ilmenite NbLiO3, rhodium-on-niobium substitution, 1-in-8 replacement by DFT (PBEsol) => lattice constant a 5.170 Å, unit-cell parameter c 14.14 Å, mean distance between the dopant and its 6 nearest neighbours 1.966 Å, relative change in mean atomic volume -0.988 %
Cr23C6 [Fm-3m, cubic], scandium-on-chromium substitution (12-fold site), 1-in-23 replacement by r2SCAN+rVV10 => substitution energy 0.1 eV
PdSe2 [P21/c, monoclinic] by DD-RSH-CAM => theoretical widest DOS gap near the Fermi level E_F 1.159 eV, theoretical HOMO-LUMO gap 1.159 eV [measured: PdSe2 (layered pentagonal, Pbca): band gap 0.5 eV (optical transmission and reflection)]
AcCuTeO6 [P312], (11-20) surface, 10.4 Å film by HSE06 hybrid DFT => largest on-site spin moment 1.094 μB
B2 TiRu [Pm-3m], Er substituting for Ru, 1 in 16 by DFT (PBEsol) (remark: doubtful: the run may have ended in a false, metastable or unconverged electronic or spin state) => density of states N(E) averaged over approximately E_F ± 0.4 eV 0.683 states/eV per atom, spin polarization near E_F -28.56 %, net spin magnetisation per cell 2.635 μB, largest on-site spin moment 2.513 μB
In4Rb [I4/mmm, tetragonal], neutral vacant indium site (4-fold site), 25-site supercell, μ_In at the In-rich limit by r2SCAN meta-GGA => formation energy E_f 1.0 eV
In4GaP5 [I-4], (100) surface, 13.7 Å film by HSE06 hybrid DFT => average distance from each atom to its closest neighbor 2.466 Å, distance between the top and bottom atomic planes of the slab 13.24 Å, shortest interatomic distance 2.281 Å
NbTi2ZrN4 [P4mm, tetragonal], tin-on-titanium substitution (site 1 of 2), 1-in-8 replacement by r2SCAN meta-GGA => density of states N(E) averaged over approximately E_F ± 0.4 eV 0.416 states/eV per atom
Pd4La2P3 [I-4m2, tetragonal] by MACE-MPA-0 (machine-learned potential) => ΔH_f -1.1 eV/atom
In2AlN3 [P-3m1], (10-10) surface, 8.2 Å film by DFT-LDA (remark: doubtful: it includes the strain energy of another functional's geometry) => γ_surf 2.2 J/m^2
In5ZnCa [P4/mmm, tetragonal], gallium-on-indium substitution (12-fold site), 1-in-20 replacement by r2SCAN+rVV10+SOC => density of states N(E) averaged over approximately E_F ± 0.4 eV 0.398 states/eV per atom
Al16P10SiAs5 [P1], close pair by r2SCAN+D3(BJ)+SOC (remark: doubtful: it includes the strain energy of another functional's geometry) => defect–defect interaction energy (negative if attractive) -0.564 eV